Computed values

We ran r2SCAN+rVV10 on ScGe2GaSe5 (space group P3m1) and found that its volume is 23.5 Å³/atom.

When ordered GaSe0.5S0.5 (space group No. 156) is calculated with BEEF-vdW, the volume is 25.3 Å³/atom.

We ran r2SCAN+D4 on CdCs3H5 (space group No. 140) and found that its volume is 24.2 Å³/atom.

We ran DFT (r2SCAN) on CdLiPO4 (space group No. 82) and found that its volume is 13.2 Å³/atom. Measurements on CdLiPO4 (Pna21) find a volume of 11.54 Å³/atom (diffraction).

When RhMo3 (space group No. 225) is calculated with HISS, the volume is 14.9 Å³/atom.

We ran SevenNet-l3i5 (machine-learned potential) on AlZn2Nb (space group No. 123) and found that its volume is 15.5 Å³/atom.

When LaMg3 (space group No. 194) is calculated with hybrid DFT (HSE06), the volume is 27.7 Å³/atom. Experimentally, LaMg3 (Fm-3m) has a volume of 26.16 Å³/atom (diffraction).

When MgCuIr2 (space group No. 35) is calculated with hybrid DFT (HSE06), the volume is 14.4 Å³/atom.

When TiSnPtSe6 (space group P3m1) is calculated with rVV10, the volume is 23.9 Å³/atom.

We ran optPBE-vdW on GaSc2 (space group No. 139) and found that its volume is 21.0 Å³/atom.

We ran MACE-MPA-0 (machine-learned potential) on Ti4B2PSe (space group No. 187) and found that its volume is 14.0 Å³/atom.

We ran SCAN+rVV10 on ZrHf2S2Se2Te2 (space group No. 12) and found that its volume is 26.8 Å³/atom.

We ran hybrid DFT (HSE06) on Hg3Cd3Se2S4 (space group No. 8) and found that its volume is 26.9 Å³/atom.

When MoPAs (space group No. 12) is calculated with OFR2, the volume is 15.6 Å³/atom.

When Ti2RuMoN4 (space group P-6m2) is calculated with DFT (r2SCAN), the volume is 9.9 Å³/atom.

We ran DFT (r2SCAN) on CaGaAlS4 (space group P4/nbm) and found that its volume is 22.1 Å³/atom.